DFT results

In experiments on Ba2BiSbO6 (Fm-3m), a = 8.579 Å (diffraction). Calculations on cubic Ba2BiSbO6 with DFT (PBE) yield a density of 7.139 g/cm³, a mean distance to the nearest neighbour of 2.260 Å, a lattice constant a of 8.674 Å and a mean distance from the Bi site to its 6 nearest neighbours of 2.316 Å.
Calculations on InB2N3 (P-6m2) with rev-vdW-DF2 yield a density of 3.881 g/cm³, a mean distance to the nearest neighbour of 1.770 Å, a lattice constant a of 3.067 Å, a lattice constant c of 18.75 Å and a mean distance from the In site to its 3 nearest neighbours of 1.770 Å.
Calculations on Mg2HfSnO6 (P4/mmm) with DFT (PBEsol) yield a density of 5.643 g/cm³, a mean distance to the nearest neighbour of 2.159 Å, a lattice constant a of 4.033 Å, a lattice constant c of 7.993 Å and a mean distance from the Mg site to its 12 nearest neighbours of 2.843 Å.
With DFT (PBEsol), we obtain for GaAl2P3 (I-4m2) a density of 2.946 g/cm³, a mean distance to the nearest neighbour of 2.364 Å, a lattice constant a of 3.864 Å, a lattice constant c of 16.36 Å and a mean distance from the P site to its 4 nearest neighbours of 2.364 Å.
With DFT (PBE), we obtain for CuOsCa2O6 (Fm-3m) a density of 5.865 g/cm³, a mean distance to the nearest neighbour of 2.102 Å, a lattice constant a of 7.867 Å and a mean distance from the Cu site to its 6 nearest neighbours of 2.013 Å.
Calculations on Al4As3P (P3m1) with DFT (PBEsol) yield a density of 3.388 g/cm³, a mean distance to the nearest neighbour of 2.423 Å, a lattice constant a of 3.972 Å, a lattice constant c of 13.05 Å and a mean distance from the P site to its 4 nearest neighbours of 2.401 Å.
With DFT (PBE), we obtain for TiTa (Pm-3m) a density of 10.85 g/cm³, a mean distance to the nearest neighbour of 2.833 Å, a lattice constant a of 3.272 Å and a shortest distance from Ti to another atom of 2.833 Å.
Calculations on Sb3GaAs4 (R3m) with DFT (PBE) yield a density of 4.351 g/cm³, a mean distance to the nearest neighbour of 2.641 Å, a lattice constant a of 3.945 Å and a mean distance from the Sb site to its 4 nearest neighbours of 3.027 Å.